Simulation summary

SrMg2Rh (R3m) was studied in r²SCAN+SOC, where its V/N equals 26.0 A^3/atom.
Within DFT (PBEsol), TiNbSi (I4mm) is found to have a ħω_p,c of 4.345 eV, a directionally averaged resistivity–mean free path product of 11.52 10⁻¹⁶ Ω m², a basal-plane resistivity scaling figure of merit (ρ0λ) of 13.89 10⁻¹⁶ Ω m², a ρ × λ parallel to the c axis of 8.580 10⁻¹⁶ Ω m², a Poisson's ratio (Hill) of 0.291 and an aggregate compressional wave velocity VP of 6.803 km s⁻¹.
Within r²SCAN+rVV10, SrPbO2 (Pmc2_1) is found to have a hole effective mass (harmonic mean over directions) of 0.407 m_e and a maximum zone-centre phonon frequency ω_max of the modelled cell of 377.9 cm^-1.
CaZn3Al (I4mm) was studied in r²SCAN+rVV10, where its V/N equals 18.8 A^3/atom.
Within DFT (r2SCAN), Ca3Hf2PbO9 (P-3m1) is found to have a V/N of 14.1 A^3/atom.
Sc2C (P-3m1) (biaxial ε∥ = +1%, (0001) plane) was studied in hybrid DFT (HSE06), where its near-Fermi-level density of states (DOS, window half-width ≈ 0.2 eV) equals 0.547 states/eV per atom, its average vF equals 2.733 10⁵ m/s, its energy difference ΔE with respect to the unstrained lattice equals 2.875 meV per atom and its direction-averaged in-plane stress σip (positive for tension) equals 2.532 GPa.
Hf2TiS6 (P-3m1) (biaxial ε∥ = +2%, (0001) plane) was studied in DD-RSH-CAM, where its theoretical band gap equals 1.65 eV.
Within TPSS, Mg6InSn (P4/mmm) is found to have a V/N of 22.5 A^3/atom.
CaLaZnCu (P3m1) was studied in hybrid DFT (HSE06), where its formation energy equals -0.11 eV/atom.
CuIn2BiSe2 (I-4m2) was studied in PET-OMat-S+D3(BJ) (machine-learned potential), where its V/N equals 28.7 A^3/atom.
Within AM05, CdSe (Fm-3m) ((001) in-plane biaxial strain of +2%, no out-of-plane cell relaxation) is found to have a near-Fermi-level density of states (DOS, window half-width ≈ 0.2 eV) of 0.315 states/eV per atom and an average vF of 3.969 10⁵ m/s.
Ti2Pt2GeSi (R3m) was studied in DFT (r2SCAN), where its a-axis lattice constant equals 4.177 Å, its c equals 20.49 Å, its volumetric mass density equals 9.439 g/cm³ and its mean NN distance equals 2.537 Å.
Within PET-OMat-S (machine-learned potential), LaWN2 (P4/mmm) is found to have an elastic stiffness coefficient c44 of 99.16 GPa, a Poisson's ratio (Hill) of 0.213, an aggregate compressional wave velocity VP of 5.721 km s⁻¹, a transverse elastic wave velocity in the polycrystal of 3.454 km s⁻¹ and a Debye temperature ΘD from the average sound velocity of 466.3 K.
Within MS-PBEl, Mg2NiSi (P63/mmc) is found to have a near-Fermi-level density of states (DOS, window half-width ≈ 0.2 eV) of 0.334 states/eV per atom.
SnPbAuI7 (P1) was studied in PET-MAD-S 1.6 (machine-learned potential), where its V/N equals 40.3 A^3/atom.
Within rMS-RPBEl, TiNiCuAl (F-43m) (at 12 GPa) is found to have a near-Fermi-level density of states (DOS, window half-width ≈ 0.2 eV) of 0.474 states/eV per atom and an average vF of 3.438 10⁵ m/s.
Within DFT (r2SCAN), Hg2Mg3S5 (R3m) is found to have an average electron effective mass of 0.18 m_e.
Within DFT (r2SCAN), SrAsH (P2_1/m) (remark: without LO-TO splitting) is found to have a highest Γ-point phonon frequency of 1998 cm^-1.
Within HSE06+BSE, rhombohedral S is found to have an electron–hole binding energy of the lowest direct excitonic state of 1.063 eV and an energy of the lowest optically active exciton of 3.070 eV.
Within DFT (r2SCAN), Ba2Zn4AlGaIn2 (Amm2) is found to have a V/N of 24.0 A^3/atom.
Within DFT (PBEsol), LiCl (P6_3/mmc) is found to have a frequency of the lowest Γ-point optical mode (negative values denote imaginary frequencies) of 120.8 cm^-1, a mean electronic dielectric constant ε∞ of 2.645, a directionally averaged long-wavelength refractive index of 1.626 and a birefringence Δn (ne − no) of 0.060. In the lab, LiCl (Fm-3m) shows an electronic permittivity of 2.78 and a refractive index of 1.662 (at 589 nm, 298 K).
CdCu2SiSe4 (I-42m) was studied in DFT (r2SCAN) (remark: without LO-TO splitting), where its highest Γ-point phonon frequency equals 406 cm^-1.
NaBaHgAs (F-43m) was studied in DFT (PBEsol), where its Poisson's ratio (Hill) equals 0.369, its aggregate compressional wave velocity VP equals 2.693 km s⁻¹, its transverse elastic wave velocity in the polycrystal equals 1.229 km s⁻¹ and its Debye temperature ΘD from the average sound velocity equals 135.4 K.
ScGa2Al2N5 (R3m) (biaxial ε∥ = +0.5%, (0001) plane) was studied in hybrid DFT (HSE06), where its a-axis lattice constant equals 3.205 Å, its c equals 39.28 Å, its volumetric mass density equals 4.396 g/cm³, its mean NN distance equals 1.934 Å, its min. N–1NN distance equals 1.885 Å and its longest N–neighbour distance in the first coordination sphere equals 2.123 Å.